Calculated properties

β-chromium oxyhydroxide (Pmn2<sub>1</sub>, #31) was studied in r2SCAN, where its density equals 4.53 g/cm³, its energy above competing phases equals -8 meV/atom and its cohesive energy equals 4.81 eV/atom. In the lab, CrO(OH) (bracewellite, Pnma) shows a density of 4.47 g/cm³ (single crystal).
P<sub>2</sub>SSn (Pmn2<sub>1</sub>, #31) was studied in r2SCAN+rVV10, where its volume equals 22.1 Å³/atom.
Within r2SCAN, cerium fluorocarbonate (Ce(CO<sub>3</sub>)F) (P-62m, #189) is found to have a volume of 12.2 Å³/atom. When Ce(CO3)F (P-62c) is measured, the volume is 12.07 Å³/atom (diffraction).
AsTe (C2/m, #12) was studied in vdW-DF-cx, where its density equals 6.20 g/cm³, its energy above competing phases equals 81 meV/atom and its states at Fermi level equals 0.31 per eV per atom.
K2Mn5O10 (C2/m) was studied in r2SCAN+U, where its net moment equals 1.00 μB/atom.
B<sub>2</sub>SbTi<sub>2</sub> (P-6m2, #187) was studied in PBE, where its theoretical band gap equals 0.00 eV.
CrF<sub>6</sub>KLi<sub>2</sub> (P-31m, #162) was studied in r2SCAN+U, where its largest atomic moment equals 2.40 μB, its magnetisation equals 0.24 T and its lead of parallel spins over the best other order equals 0.0 meV per magnetic atom.
CGe<sub>3</sub>Sm<sub>5</sub> (P6<sub>3</sub>/mcm, #193) was studied in r2SCAN, where its energy of formation equals -0.79 eV/atom.
EuSiO2(OH)2 (C2) was studied in r2SCAN, where its volume equals 11.4 Å³/atom.
HfN<sub>4</sub>Sr<sub>2</sub>Zn<sub>2</sub> (R-3m, #166) was studied in HSE06, where its theoretical least direct gap equals 2.45 eV.
ferric oxide (Fe<sub>2</sub>O<sub>3</sub>) (C2/m, #12) was studied in HSE06, where its volume equals 11.0 Å³/atom. Experimentally, Fe2O3 (R-3c) has a volume of 10.09 Å³/atom (diffraction).
Within r2SCAN, Cs2SiSe4 (C2/m) is found to have an electronic permittivity by r2SCAN of 4.07.
As<sub>2</sub>Ba<sub>3</sub>Cr<sub>2</sub>O<sub>5</sub>Sc<sub>2</sub> (I4/mmm, #139) was studied in r2SCAN, where its energy of formation equals -2.50 eV/atom.
GeV4S8 (F-43m) was studied in r2SCAN (remark: the magnetic order is undecided), where its net moment equals 0.00 μB/atom.
Within r2SCAN+rVV10, BiCl<sub>6</sub>Tl<sub>3</sub> (P2<sub>1</sub>/c, #14) is found to have a net moment of 0.00 μB/atom.
Within r2SCAN+U, CoF<sub>6</sub>H<sub>3</sub> (C2/m, #12) is found to have a volume of 9.4 Å³/atom.